Calculated properties

## W2CoPtNi2 in P4mm, tetragonal
DFT-PBEsol results
ΔH_f: 0.00 eV/atom

## Pb3Hg2S4Se in I-4m2, tetragonal
DFT-PBEsol results
ΔH_f: -0.24 eV/atom

## Nb3Mo2WC2N4 in Cm
DFT-HSE06 results
ΔH_f: -0.52 eV/atom

## SrLa2TiO6 in R-3, rhombohedral
LAK results
ΔH_f: -3.56 eV/atom

## MoCo5Pt6 in Immm, orthorhombic
DFT-r2SCAN results
remark: doubtful: it includes the strain energy of another functional's geometry
ΔH_f: -0.16 eV/atom

## LuMn2Sn2 in I4/mmm
DFT-PBEsol results
remark: not the ground state
ΔH_f: -0.03 eV/atom

## Nb2TiTaC4 in P3m1, trigonal
MACE-MPA-0 (machine-learned potential) results
ΔH_f: -0.25 eV/atom

## ordered RuAs1.5P0.5 in Pm, monoclinic
PET-MAD-S 1.6 (machine-learned potential) results
ΔH_f: -0.49 eV/atom

## U3Si in I4/mmm, started as C2/m
PBEsol+SOC results
remark: doubtful: it includes the strain energy of another functional's geometry
ΔH_f: -0.25 eV/atom
observed: U3Si (I4/mcm): formation enthalpy -100 kJ/mol (fluorine bomb calorimetry)

## Ni2AgAl3 in P3m1, trigonal
r²SCAN+rVV10 results
ΔH_f: -0.17 eV/atom

## tungsten digermanide in I4/mmm, tetragonal
DFT-PBEsol results
ΔH_f: -0.03 eV/atom

## NaHTe in P4/nmm, tetragonal
r²SCAN+D4 results
ΔH_f: -0.48 eV/atom

## Y3PtLi2 in P-3m1, trigonal
LAK results
remark: doubtful: it includes the strain energy of another functional's geometry
ΔH_f: -0.45 eV/atom

## Fe5CoAl2 in Pbam, orthorhombic
DFT-PBEsol results
ΔH_f: -0.19 eV/atom

## Pd6CoSi7 in P4/mmm, tetragonal
DFT-r2SCAN results
remark: doubtful: it includes the strain energy of another functional's geometry
ΔH_f: -0.18 eV/atom

## Hf4Se3S in C2
DFT-r2SCAN results
ΔH_f: -1.38 eV/atom

## Ru7GeSi6 in P4/mmm
MACE-MPA-0 (machine-learned potential) results
ΔH_f: -0.58 eV/atom

## MgTi4Ag2Zn in R-3m
r²SCAN+D3(BJ) results
ΔH_f: 0.06 eV/atom

## AuCuNiSn in Ama2, orthorhombic
PET-OMat-S (machine-learned potential) results
ΔH_f: -0.06 eV/atom

## WTiCSi in R3m, rhombohedral
DFT-r2SCAN results
ΔH_f: -0.35 eV/atom

## Au5NiP in P4/mmm, tetragonal
LAK results
remark: doubtful: it includes the strain energy of another functional's geometry
ΔH_f: 0.28 eV/atom

## ordered YAl0.25In0.75O3 in P-1, triclinic
MACE-MPA-0 (machine-learned potential) results
ΔH_f: -2.84 eV/atom

## Ge2Bi2S5 in P-3m1, trigonal
rev-vdW-DF2 results
ΔH_f: -0.41 eV/atom

## zinc germanium dinitride in R-3m, rhombohedral
PET-OMAD-S (machine-learned potential) results
ΔH_f: 0.60 eV/atom